Q: What does Boltzmann equation in r2SCAN+D4 give for Sb₂AsSe₂ in C2/m?
A: The r2SCAN BTE coherent share of κ_lat at 300 K is 6.46 %, the BTE-calculated mean phonon thermal conductivity κph at 300 K using the r²SCAN functional is 1.79 W/(m·K), the mean relative phonon linewidth at 300 K (dispersion-corrected r2SCAN) is 3.6 %, the lowest directional κL at 300 K (r2SCAN+vdW) is 0.72 W/(m·K) and the anisotropy factor κ_lat(max)/κ_lat(min) at T = 300 K from the BTE with the r2SCAN meta-GGA is 4.89.

Task: estimate the Boltzmann equation in r2SCAN result for CaSc2O4 in Pnma.
Answer: r2SCAN BTE coherent share of κ_lat at 300 K 9.80 %, anisotropy factor κ_lat(max)/κ_lat(min) at T = 300 K from the BTE with the r2SCAN meta-GGA 2.36, smallest principal value of the lattice thermal conductivity tensor at 300 K from the Boltzmann transport equation with r²SCAN 4.74 W/(m·K), mean relative phonon linewidth at 300 K (BTE, r2SCAN) 1.87 %, BTE-calculated mean phonon thermal conductivity κph at 300 K using the r²SCAN functional 6.93 W/(m·K) and direction-averaged κL (r2SCAN, 300 K, 20 nm grains) 3.82 W/(m·K)

Task: estimate the Boltzmann equation in r2SCAN+D4 result for bismuth telluroiodide in P3m1.
Answer: r2SCAN BTE coherent share of κ_lat at 300 K 0.95 %, BTE-calculated mean phonon thermal conductivity κph at 300 K using the r²SCAN functional 2.27 W/(m·K), mean relative phonon linewidth at 300 K (dispersion-corrected r2SCAN) 1.7 %, smallest principal value of the lattice thermal conductivity tensor at 300 K from the Boltzmann transport equation with r²SCAN 0.64 W/(m·K) and κL,max/κL,min (r2SCAN+vdW, 300 K) 4.82
Experimentally, BiTeI (P3m1) has a thermal conductivity of 1 W/(m K) (polycrystal, 300 K, less the electrons' part, laser flash with Dulong-Petit heat capacity).

Q: What does Boltzmann equation in r2SCAN+rVV10 give for chalcopyrite magnesium germanium arsenide?
A: The r2SCAN BTE coherent share of κ_lat at 300 K is 1.03 %, the anisotropy factor κ_lat(max)/κ_lat(min) at T = 300 K from the BTE with the r2SCAN meta-GGA is 1.12, the smallest principal value of the lattice thermal conductivity tensor at 300 K from the Boltzmann transport equation with r²SCAN is 14.24 W/(m·K), the mean relative phonon linewidth at 300 K (BTE, r2SCAN) is 0.64 %, the BTE-calculated mean phonon thermal conductivity κph at 300 K using the r²SCAN functional is 14.80 W/(m·K) and the average κ_lat (r2SCAN+vdW, 300 K, grain size 20 nm) is 3.215 W/(m·K).